Computed values

Calculations on Al$_{2}$Zr$_{4}$CS in No. 164 with PBE yield a near-Fermi-level density of states (DOS, window half-width ≈ 0.4 eV) of 0.477 states/eV per atom.

Calculations on a (110)-oriented AlCuCoW surface in No. 99 (7.9 Å film) with PBEsol yield a surface energy of 2.42 J/m2.

With SCAN, we obtain for HgPbTe$_{2}$ in No. 160 an electron effective mass of 0.28 mₑ.

Calculations on lead substituting for gallium in AlGaCu$_{2}$O$_{4}$ in No. 164 (1 in 4) with PBE+D3(BJ) (remark: doubtful: it includes the strain energy of another functional's geometry) yield a substitutional energy of 4.88 eV.

With PET-OMat-S (machine-learned potential), we obtain for lithium substituting for nickel in Al$_{2}$Cu$_{2}$AgNi in No. 99 (1 in 4) a substitutional energy of 0.33 eV.

Calculations on Pb substituting for In (site 1 of 2) in InGa2N3 in P3m1 (1 in 6) with r2SCAN yield a substitutional energy of 2.45 eV.

With SevenNet-0+D3(BJ) (machine-learned potential), we obtain for the (100) face of rutile (TiO$_{2}$) (4.6 Å film) a surface energy of 0.92 J/m2. In experiments on TiO2 (rutile, P42/mnm), the mean surface energy is 2.2 J/m² (anhydrous surface).

With r2SCAN, we obtain for Ac$_{2}$O$_{2}$BrCl in No. 99 a unit-cell edge length a of 4.279 Å and a unit-cell parameter c of 7.403 Å.

Calculations on the (110) face of osbornite (TiN) (13.4 Å film) with PBEsol yield a mean NN distance of 2.050 Å, a geometric slab thickness excluding atomic radii of 11.83 Å and a closest atom–atom distance of 1.968 Å.

Calculations on a (11$\bar{2}$0)-oriented ZnHg$_{4}$Se$_{5}$ surface in No. 160 (8.7 Å film) with PBE yield a VBM depth below vacuum of 5.43 eV.

With HSE06@PBE, we obtain for Janus SnSSe in P3m1 a calculated bandgap energy of 1.46 eV. In the lab, SnSSe (alloy, P-3m1) shows a band gap of 1.59 eV (nanostructure, diffuse reflectance).

Calculations on an isolated sheet of As$_{4}$SeS$_{5}$ with revTPSS yield an electron affinity of 3.66 eV.

With PBE, we obtain for ZrTiO4 in Pmmm a density ρ of 4.706 g/cm3, a mean NN distance of 2.022 Å, a unit-cell edge length a of 3.134 Å, a lattice parameter b of 6.742 Å, a unit-cell parameter c of 6.783 Å and a mean bond length at the Zr site for 6-fold coordination of 2.082 Å. As measured, ZrTiO4 (orthorhombic, Pbcn) has a density of 5.15 g/cm³ (theoretical density from unit cell).

With PBE, we obtain for selenium substituting for phosphorus in Ru$_{2}$LaP$_{2}$ in No. 139 (1 in 10) (remark: doubtful: it includes the strain energy of another functional's geometry) a substitutional energy of 1.31 eV.

With PBE+D3(BJ), we obtain for the point defect Br_{S} in Ga₄TeSSe₂ in P3m1, No. 156 (1 in 4) a substitutional energy of 0.89 eV.

With PBEsol, we obtain for gold substituting for copper in L11 CuNi in No. 166 (12.5% Au) (remark: doubtful) a near-E$_{F}$ spin polarization of -14.01 %, a total spin magnetic moment of the cell of 1.126 μ_B and a highest spin magnetic moment among all atomic sites of 0.151 μ_B.

With r²SCAN+D3(BJ), we obtain for scandium substituting for hafnium (next to 4 S and 2 Se) in ZrHf$_{3}$S$_{5}$Se$_{3}$ in No. 8 (1 in 6) a calculated largest energy gap near the Fermi level of 0.633 eV and a calculated ε(lowest unoccupied) − ε(highest occupied) of 0.000 eV.

Calculations on a (11-20) film of InN (about 7 Å thick) with HSE06@PBE yield a calculated bandgap energy of 1.06 eV.

Calculations on CdAsSe$_{3}$ in No. 148 with optB88-vdW yield a calculated bandgap energy of 0.51 eV.

With GFN1-xTB (tight binding), we obtain for boron substituting for carbon (site 1 of 2) in 4H-SiC (1 in 16) a calculated largest energy gap near the Fermi level of 1.792 eV and a calculated ε(lowest unoccupied) − ε(highest occupied) of 0.000 eV. In the lab, undoped SiC (4H, P63mc) shows a band gap of 3.3 eV.

With HSE06, we obtain for a neutral O vacancy (next to 1 Al and 1 Sb) in Ba2AlSbO6 in P4/mmm (30-atom cell) a calculated largest energy gap near the Fermi level of 2.189 eV and a calculated ε(lowest unoccupied) − ε(highest occupied) of 2.189 eV.

With r2SCAN, we obtain for the (11-20) surface of In2S3 in R-3 (9.7 Å film) an electron affinity of 5.17 eV.

Calculations on LaYTaNbO8 in P2 with MACE-MPA-0 (machine-learned potential) yield an aggregate shear-wave velocity V$_{S}$ of 2.997 km/s and a Debye temperature Θ$_{D}$ from the average sound velocity of 420.3 K.

Calculations on a (10$\bar{1}$0)-oriented C14 Laves phase Cu$_{3}$Mg$_{2}$Si surface (12.9 Å film) with AM05 yield a calculated bandgap energy of 0.00 eV.